First-principles data

Within HSE06, YSc₂InN₄ (Cmmm, no. 65) is found to have a calculated VBM–CBM gap of 1.83 eV. Within HSE06, M'-YTaO₄ (P2/c, no. 13) is found to have a calculated VBM–CBM gap of 5.76 eV. When it is measured, the optical gap is 5.1 eV (at an unstated temperature, from absorption and luminescence, on a powder). Within r²SCAN, ordered AgAlS₀.₅TeSe₀.₅ (C2, no. 5) is found to have a me* of 0.19 m_e. chalcopyrite CdSnSb₂ was studied in LDA, where its lowest Γ-point phonon frequency excluding acoustic modes (imaginary reported as negative) equals 34.50 cm⁻¹. Sc₃SeS (P2/m, no. 10) (in the unit cell of In₃SeS) was studied in r²SCAN, where its calculated VBM–CBM gap equals 0.00 eV. Within r²SCAN, CaPd₂Al (Pmmn, no. 59) is found to have an atomic volume of 20.0 Å^3/atom. Within GGA-PBEsol, NbZrN (P4/nmm, no. 129) (remark: without LO-TO splitting) is found to have an ω_max(Γ) of 513 cm⁻¹. LaZnPO (R-3m) (-3% uniaxial strain along [11-20]) was studied in GGA-PBEsol, where its lowest Γ-point phonon frequency excluding acoustic modes (imaginary reported as negative) equals 70.61 cm⁻¹. Rh2Zr3Cd (Fmmm) was studied in HSE06, where its lowest Γ-point phonon frequency excluding acoustic modes (imaginary reported as negative) equals -84.91 cm⁻¹. Mg5ZnO6 (P-3m1) was studied in PET-OMAD-S (machine-learned potential), where its atomic volume equals 9.4 Å^3/atom. Within PET-OMAD-S (machine-learned potential), HfTiN₂S (I4mm, no. 107) ((001) plane strained biaxially by -1%) is found to have an atomic volume of 17.8 Å^3/atom. Within GGA-PBEsol, Ga3AlN2P2 (Cmm2) is found to have an isotropic shear modulus μ (Hill approximation) of 65.21 GPa, a VRH Young's modulus of 165.6 GPa, a νH of 0.270, a Vickers hardness HV from an empirical formula of 9.846 GPa, a longitudinal wave speed cL in a polycrystal of 6.819 km/s and a speed of sound (shear waves, polycrystal) of 3.830 km/s. CuSiAsS (R3m, no. 160) was studied in r²SCAN, where its atomic volume equals 19.0 Å^3/atom. AlGa2P2Sb (Cm) was studied in LDA, where its me* equals 0.24 m_e. Within r²SCAN, ordered ReS₀.₅Se₀.₅Te (P3m1, no. 156) (remark: doubtful: it includes the strain energy of another functional's geometry) is found to have an E_f of 0.00 eV atom⁻¹. Within SG4, Sr₃Ca₃CoCu₂Al₃ (Cm, no. 8) is found to have an atomic volume of 29.9 Å^3/atom. Within HSE03, Cu₄AgAl₅ (P4/mmm, no. 123) is found to have a density of states N(E) averaged over approximately EF ± 0.2 eV of 0.264 states/eV per atom. Sc₃ZnAl₃Si₂ (P6̄2m, no. 189) was studied in PBEsol+SOC, where its calculated VBM–CBM gap equals 0.00 eV. In3Y2SbTe6 (Cm) was studied in N12-SX, where its me* equals 0.33 m_e. Within r²SCAN, In₄Al₂AsSb₅ (P3m1, no. 156) ((0001) plane strained biaxially by -1%) is found to have a lattice strain perpendicular to the (0001) planes of 0.567 %. V2TiO5 (Cmcm) was studied in GGA-PBEsol, where its atomic volume equals 11.0 Å^3/atom. MoRu2Ni2 (I4mm) (+4.5% shear strain between [001] and [110]) was studied in GGA-PBEsol, where its density of states N(E) averaged over approximately EF ± 0.2 eV equals 1.182 states/eV per atom, its E(ε) − E(0) equals 14.51 meV atom⁻¹ and its shear stress component equals 8.187 GPa. Cu2Zn3 (P-3m1) was studied in HSE06, where its density of states N(E) averaged over approximately EF ± 0.2 eV equals 0.309 states/eV per atom. BaFeAsO₆ (P312, no. 149) (in the unit cell of BaRuAsO₆) was studied in MACE-MPA-0 (machine-learned potential) (remark: without LO-TO splitting), where its ω_max(Γ) equals 585 cm⁻¹.